Q: What does AK13 give for Sn3P4 (space group P-43m) (remark: doubtful)?
A: The electron effective mass is 0.29 electron masses.

Q: What does MS-PBEl give for Al1 Cu2 Mg8 Zn1 (space group P422) (uniaxially strained by +1% along [001])?
A: The volume is 19.5 Å³ per atom.

Q: What does r2SCAN give for As2 Cd1 (space group I4122) (-2.25% uniaxial deformation along [110], cell otherwise fixed)?
A: The lowest optical phonon at the zone centre (negative if imaginary) is 50.50 cm⁻¹.

Q: What does HSE06 give for Eu1 Rh1 Si1 (space group P4/nmm) (remark: doubtful: it relaxed to a cell whose proportions differ from the given one's by over 8%)?
A: The transverse speed of sound in a polycrystal is 2.273 km/s and the elastic Debye temperature is 263.0 K.

Task: estimate the LDA result for Ca1 Hf1 O3 (space group R-3).
Answer: volume 12.9 Å³ per atom

Q: What does OFR2 give for CuAl4Si (space group R-3m) (on the lattice of PtAl4Si)?
A: The density of states within about 0.2 eV of the Fermi level is 0.307 states/eV per atom.

Q: What does r2SCANh give for Cd1 Sn1 Te4 Zn2 (space group I-4) (uniaxially strained by -0.75% along [001])?
A: The volume is 33.9 Å³ per atom.

Task: estimate the PBEsol result for rhombohedral LaAlO3 (space group R-3c) (+1% uniaxial strain along [11-20]).
Answer: volume 10.8 Å³ per atom
Measurements on unstrained LaAlO3 (R-3c) find a volume of 11.05 Å³/atom (diffraction).

Task: estimate the HSE12 result for HfGe2TiO8 (space group Imm2).
Answer: calculated band gap 3.97 eV

Task: estimate the r2SCAN+rVV10 result for Cu1 Ni1 Rh1 Ta1 (space group I-4m2).
Answer: density of states within about 0.2 eV of the Fermi level 0.433 states/eV per atom and mean Fermi velocity 4.914 10⁵ m/s

Q: What does r2SCAN give for Ga2 N1 P1 (space group R3m) (remark: without LO-TO splitting)?
A: The highest zone-center phonon is 640 cm⁻¹.

Task: estimate the r2SCAN result for wurtzite InN (space group P63mc) (-0.8% uniaxial strain along [11-20]).
Answer: lattice constant a 3.549 Å, lattice constant c 5.733 Å, density 6.881 g/cm³, mean distance to the nearest neighbour 2.158 Å, shortest distance from N to its first shell of neighbours 2.158 Å and longest distance from N to its first shell of neighbours 2.169 Å
When unstrained InN (P63mc) is measured, a = 3.533, c = 5.693 Å (300 K) and the density is 7 g/cm³.

Q: What does LDA (VWN) give for Ge1 N2 Ti3 (space group P63/mmc)?
A: The density of states within about 0.4 eV of the Fermi level is 0.462 states/eV per atom.

Task: estimate the PET-OMat-S (machine-learned potential) result for Fe1 La3 Sn1 (space group P4mm).
Answer: volume 29.3 Å³ per atom

Task: estimate the PBEsol result for LiCuAl2Se4 (space group I-4).
Answer: formation energy -0.83 eV per atom

Q: What does PET-OMat-S (machine-learned potential) give for As1 Ba1 Bi1 O6 Sr1 (space group R3)?
A: The shear modulus (Hill average) is 19.97 GPa, the Young's modulus (Hill average) is 56.84 GPa, the elastic constant C11 is 179.7 GPa, the elastic constant C12 is 107.9 GPa, the elastic constant C13 is 83.68 GPa and the elastic constant C33 is 195.2 GPa.

Task: estimate the PET-OMAD-S (machine-learned potential) result for Bi1 Cu1 In1 (space group P63mc).
Answer: lowest optical phonon at the zone centre (negative if imaginary) 40.08 cm⁻¹

Task: estimate the r2SCAN result for Ag1 As1 Cu2 O4 (space group I-42m) (remark: without LO-TO splitting).
Answer: highest zone-center phonon 728 cm⁻¹

Q: What does LDA give for Cr4 Ga1 (space group I4/m)?
A: The lowest optical phonon at the zone centre (negative if imaginary) is 213.8 cm⁻¹.

Q: What does PBEsol give for Al1 Ca2 O6 Ta1 (space group Fm-3m) (remark: doubtful)?
A: The hole mass (harmonic mean over directions) is 1.123 m_e.

Q: What does PET-OMat-S (machine-learned potential) give for LuAlO3 (space group R3c)?
A: The mean lattice thermal conductivity at 300 K is 9.046 W/(m K), the lattice thermal conductivity across the c axis at 300 K is 8.816 W/(m K), the lattice thermal conductivity along the c axis at 300 K is 9.507 W/(m K) and the mean lattice thermal conductivity at 300 K with a single isotope of each element is 9.049 W/(m K).
Experiment gives LuAlO3 (perovskite, Pnma) a thermal conductivity of 11 W/(m K) (298 K, undoped, average of literature values) and a thermal conductivity of 11 W/(m K) (single crystal, 298 K, undoped, approximate average of literature data).

Q: What does PBEsol give for roquesite (CuInS2) ((001)-plane biaxial strain: +2%)?
A: The energy relative to the unstrained cell is 3.609 meV/atom and the mean in-plane stress, positive in tension is 1.391 GPa.

Task: estimate the HSE06 result for PdAl (space group P213) (+2% biaxial strain in the (001) plane) (remark: without LO-TO splitting).
Answer: highest zone-center phonon 330 cm⁻¹

Q: What does r2SCAN give for Al1 Ca1 Mg1 Zn1 (space group F-43m) (at 1.5 gigapascals)?
A: The lowest optical phonon at the zone centre (negative if imaginary) is 120.8 cm⁻¹.